compound & symmetry & case & method & average effective mass of holes with the HSE06 hybrid functional [m0] & experiment \\
\hline
alpha-lanthanum sulfide & - & - & HSE06 with spin-orbit coupling where it matters, averaged at 300 K, over all directions & 0.87 & - \\
Cu2 Se2 Sn1 Te2 Zn1 & C2 & - & HSE06 with spin-orbit coupling where it matters, averaged at 300 K, over all directions & 0.50 & - \\
As3 Mg2 P1 Sn2 & C2 & - & HSE06 with spin-orbit coupling where it matters, averaged at 300 K, over all directions & 0.49 & - \\
Al1 In3 Sb4 & P-43m & - & HSE06 with spin-orbit coupling where it matters, averaged at 300 K, over all directions & 0.36 & - \\
CdAl4Sb4S & I-4 & - & HSE06 with spin-orbit coupling where it matters, averaged at 300 K, over all directions & 0.75 & - \\
Al1 Si1 Te3 & P-31m & - & HSE06 with spin-orbit coupling where it matters, averaged at 300 K, over all directions & 0.37 & - \\
Al2 Cu2 S3 Te1 & C2 & - & HSE06 with spin-orbit coupling where it matters, averaged at 300 K, over all directions & 0.93 & - \\
Cd2 Cu1 Ga1 Se4 & I-42m & - & HSE06 with spin-orbit coupling where it matters, averaged at 300 K, over all directions & 0.94 & - \\
Hg1 S1 Te2 Zn2 & Cmc2_1 & - & HSE06 with spin-orbit coupling where it matters, averaged at 300 K, over all directions & 0.40 & - \\
S1 Te7 Zn8 & F-43m & - & HSE06 with spin-orbit coupling where it matters, averaged at 300 K, over all directions & 0.47 & - \\
Be2 N2 Sr1 & I4/mcm & - & HSE06 with spin-orbit coupling where it matters, averaged at 300 K, over all directions & 2.38 & - \\
N2 Sr1 Ti1 & P4/nmm & - & HSE06 with spin-orbit coupling where it matters, averaged at 300 K, over all directions & 0.63 & - \\
bismuth copper oxyselenide & P4/nmm & - & HSE06 with spin-orbit coupling where it matters, averaged at 300 K, over all directions & 0.77 & hole mass 0.6 m_e (powder) \\
As1 Cu1 Ge1 S1 & R3m & - & HSE06 with spin-orbit coupling where it matters, averaged at 300 K, over all directions & 0.46 & - \\
scheelite-type strontium tungstate & - & carriers: holes & HSE06 with spin-orbit coupling where it matters, averaged at 300 K, over all directions & 3.69 & - \\
2H-tungsten disulfide & P6_3/mmc & carriers: holes & HSE06 with spin-orbit coupling where it matters, averaged at 300 K, over all directions & 0.62 & WS2 (single layer, P63/mmc): hole mass 0.4 m_e (monolayer, film, 110 K, ARPES) \\